Task: estimate the HSE06@PBE result for MgCl2 in P4_2/mnm (under biaxial strain of +2% in the (001) plane, other dimensions fixed).
Answer: theoretical E_g^dir 5.805 eV
Measurements on unstrained MgCl2 (R-3m) find a band gap of 9.2 eV.

Q: What does PET-OMat-S (machine-learned potential) give for V7TaN8 in Fmm2?
A: The incompressibility is 348 GPa.

Task: estimate the DFT-PBEsol result for PbSi3 in P3m1.
Answer: N(E) within ~0.2 eV of E_F 0.191 states/eV per atom and ⟨v_F⟩ 3.908 10⁵ m/s

Q: What does SevenNet-l3i5 (machine-learned potential) give for SnFeCu2S4 in Fmm2 (biaxially strained by -1.5% in the (001) plane)?
A: The atomic volume is 19.9 Å³/atom.
Experiment gives unstrained SnFeCu2S4 (P-42m) a volume of 19.84 Å³/atom (diffraction).

Task: estimate the SevenNet-0 (machine-learned potential) result for Ru2TiSr3O9 in Cmmm.
Answer: G_H 63.33 GPa, Young's modulus E in the Hill approximation 167.7 GPa, isotropic Poisson ratio (VRH) 0.324, longitudinal acoustic velocity (polycrystalline average) 6.459 km/s, speed of sound (shear waves, polycrystal) 3.296 km/s and θ_D^el 474.1 K

Task: estimate the DFT-r2SCAN result for In2Co3Te2 in R-3m.
Answer: net magnetization 0.54 Bohr magnetons per atom

Task: estimate the PBE+D3(BJ) result for In5GaSbBi5 in Pmm2.
Answer: cell length a 4.875 Å, b 4.876 Å, c lattice constant 14.38 Å, ρ_calc 8.793 g/cm3, average nearest-neighbor distance 3.086 Å and d_min(Bi–first shell) 3.062 Å

Q: What does Stillinger-Weber (force field) give for a sheet of MoTe2 (+3.6% biaxial strain in its plane) (remark: without LO-TO splitting)?
A: The highest Γ-point phonon frequency is 333 1/cm.

Task: estimate the PET-OMat-S (machine-learned potential) result for Fe2CuSr3O6 in P4/mmm.
Answer: atomic volume 14.1 Å³/atom

Task: estimate the DFT-PBEsol result for VTaS5 in I4mm.
Answer: atomic volume 30.9 Å³/atom

Task: estimate the DFT-r2SCAN result for rutile-type ZrO2.
Answer: second-order elastic constant C33 467.6 GPa, second-order elastic constant C44 99.34 GPa and isotropic Poisson ratio (VRH) 0.299
When ZrO2 (phase not stated) is measured, the Poisson's ratio is 0.3 (engineering ceramic).

Q: What does r2SCAN+D3(BJ) give for a sheet of Sb2Se3?
A: The ionization potential (IP) is 5.44 eV.

Q: What does DFT-PBE give for InBP2 in R3m?
A: The N(E) within ~0.2 eV of E_F is 0.054 states/eV per atom.

Q: What does DFT-PBE give for ReWS2Se2 in P3m1?
A: The N(E) within ~0.2 eV of E_F is 0.480 states/eV per atom.

Task: estimate the DFT (LDA) result for ordered Ge0.5Sn0.5O in P4mm.
Answer: CBM effective mass 0.23 m_0

Task: estimate the DFT (LDA) result for InBSb2 in R3m.
Answer: formation energy 0.43 eV/atom

Q: What does WC give for AgCo in R-3m (ferromagnetic (10-11) sheets with alternating magnetization)?
A: The net magnetization is 0.00 Bohr magnetons per atom.

Q: What does DFT-PBEsol give for PtCo3Ge2Si2 in Pm (at 3 GPa)?
A: The theoretical bandgap energy is 0.00 eV.

Task: estimate the PBE+rVV10L result for FeCu2GeS4 in I-42m.
Answer: net magnetization 0.48 Bohr magnetons per atom

Q: What does DFT-PBE give for NiFe4 in C2/m (under biaxial strain of +3% in the (100) plane, other dimensions fixed)?
A: The average nearest-neighbor distance is 2.523 Å, the d_min(Fe–first shell) is 2.522 Å and the distance from Fe to its farthest first-shell neighbor is 2.678 Å.

Q: What does DFT-PBEsol give for PdCs2I6 in I4/mmm (remark: doubtful: the gap is so narrow that the bands may be inverted)?
A: The orientationally averaged effective hole mass (harmonic average) is 0.965 m_0.

Task: estimate the WC result for Co5RuTaNb in Pmm2.
Answer: N(E) within ~0.2 eV of E_F 0.978 states/eV per atom

Q: What does rev-vdW-DF2 give for ZnGe2SiO5 in P3m1?
A: The ρ_calc is 4.521 g/cm3, the average nearest-neighbor distance is 1.924 Å, the cell length a is 2.948 Å, the c lattice constant is 15.56 Å and the average distance from the Si site to its 6 nearest neighbors is 1.899 Å.

Task: estimate the DFT-HSE06 result for CuAsPCl in P3m1.
Answer: theoretical bandgap energy 0.85 eV

Task: estimate the revTPSS result for SnCdO3 in R3m.
Answer: theoretical bandgap energy 0.00 eV
In experiments on SnCdO3 (Pnma), the band gap is 3.0 eV (powder).

Q: What does optB88-vdW give for TaZrSiGe in Pmmm (pressurized to 12 GPa)?
A: The N(E) within ~0.2 eV of E_F is 0.441 states/eV per atom.

Q: What does DFT-PBEsol give for AlGa5P6 in P3m1?
A: The atomic volume is 20.1 Å³/atom.

Task: estimate the DFT (LDA) result for Cd3ZnS3Se in P1 (P1 site ordering, fraction of unlike pairs = 46%) (remark: doubtful: it includes the strain energy of another functional's geometry).
Answer: formation energy -0.67 eV/atom

Task: estimate the PET-OMat-S (machine-learned potential) result for FeCoB2 in P21/m (remark: without LO-TO splitting).
Answer: highest Γ-point phonon frequency 728 1/cm

Q: What does DFT-r2SCAN give for Zr7P4O8 in P-1?
A: The atomic volume is 16.2 Å³/atom.

Q: What does MACE-MPA-0 (machine-learned potential) give for W2MoN3 in R32 (R32 order with 58% unlike pairs)?
A: The G_H is 215.5 GPa, the Young's modulus E in the Hill approximation is 559.1 GPa, the second-order elastic constant C11 is 726.7 GPa, the second-order elastic constant C12 is 357.8 GPa, the second-order elastic constant C13 is 252.4 GPa and the second-order elastic constant C33 is 975.0 GPa.

Q: What does DFT-PBE give for Co19Pr5B6 in P6/mmm?
A: The formation energy is -0.23 eV/atom.